Simulation summary

According to HSE06@PBE, MgAgPO4 (No. 63) has a calculated band gap of 3.7 eV.
At the WC level, MnCoNi6 (No. 123) (under uniaxial strain of -1.5% in the [001] direction) shows a calculated band gap of 0.0 eV.
At the PBE0 level, CuAu-ordered InGaSb2 (No. 115) (remark: doubtful: the run may have ended in a false, metastable or unconverged electronic or spin state) shows a calculated band gap of 0.0 eV. Experimentally, Ga0.5In0.5Sb (alloy, F-43m) has a band gap of 0.34 eV.
According to PBEsol, IrAsF (P3m1) (at 2 GPa) has a calculated band gap of 0.0 eV.
According to GW (G0W0 from PBE), YScSi2O7 (No. 5) has a calculated band gap of 7.6 eV.
According to r²SCAN, FeSbO4 (No. 65) has a calculated band gap of 1.5 eV.
At the r²SCAN level, CoNi4Si10 (No. 166) shows a calculated band gap of 0.0 eV.
According to HSE06@PBE, AlGaO3 (R3c) (-2% biaxial strain in the (11-20) plane) has a calculated band gap of 5.9 eV. Measurements on AlGaO3 (alloy, R-3c) find a band gap of 6.45 eV (film, XPS energy-loss onset).
At the HSE06 level, Sc3GaN4 (Pmmm) shows a calculated band gap of 1.6 eV.
At the PBEsol level, InAlGa2As2Bi2 (No. 6) (under +2.4% shear between [001] and [010]) shows a calculated band gap of 0.0 eV.
According to r²SCAN, cuprostibite (Cu2Sb) ((001) plane strained biaxially by -0.75%) has a calculated band gap of 0.0 eV. Experiment gives unstrained Cu2Sb (P4/nmm) a band gap of 0 eV (a metal, no gap).
At the HSE03 level, AuCuBr2 (No. 115) (lattice fixed to that of AgCuBr2) shows a calculated band gap of 1.1 eV.
At the HSE06@PBE level, Zr2GeSiO8 (No. 82) ((001) plane strained biaxially by -2%) shows a calculated band gap of 6.4 eV.
According to LAK, ScAg (No. 129) has a calculated band gap of 0.0 eV.
At the PBEsol level, VMn7C2 (P4/mmm) (remark: doubtful) shows a calculated band gap of 0.0 eV.
According to WC, macedonite (PbTiO3) has a calculated band gap of 1.7 eV.
According to GW (G0W0 from PBE), Pb2ZrSnSe6 (No. 8) has a calculated band gap of 1.4 eV.
According to TPSS, B1 CdO (at 12 GPa) has a calculated band gap of 0.0 eV. In the lab, CdO (Fm-3m) at ambient pressure shows an optical gap of 2.2 eV.
According to HSE06, Y2O3 (R-3c) has a calculated band gap of 6.1 eV. In the lab, Y2O3 (Ia-3) shows a band gap of 5.6 eV (approximate value).
According to HSE03, SbAlAs2 (No. 156) (lattice fixed to that of GaAlAs2) has a calculated band gap of 0.0 eV.
According to r²SCAN, Nb4CNS2 (P-3m1) has a calculated band gap of 0.0 eV.
At the PBEsol level, CSi7 (No. 121) shows a calculated band gap of 0.3 eV.
According to PBE, a 2D sheet of SnO has a calculated band gap of 3.0 eV.
At the HSE06 level, MgZnO2 (No. 156) (P3m1 configuration, 17% heteroatomic pairs) shows a calculated band gap of 3.2 eV. In the lab, MgZnO2 (alloy, P63mc) shows a band gap of 4.5 eV (film).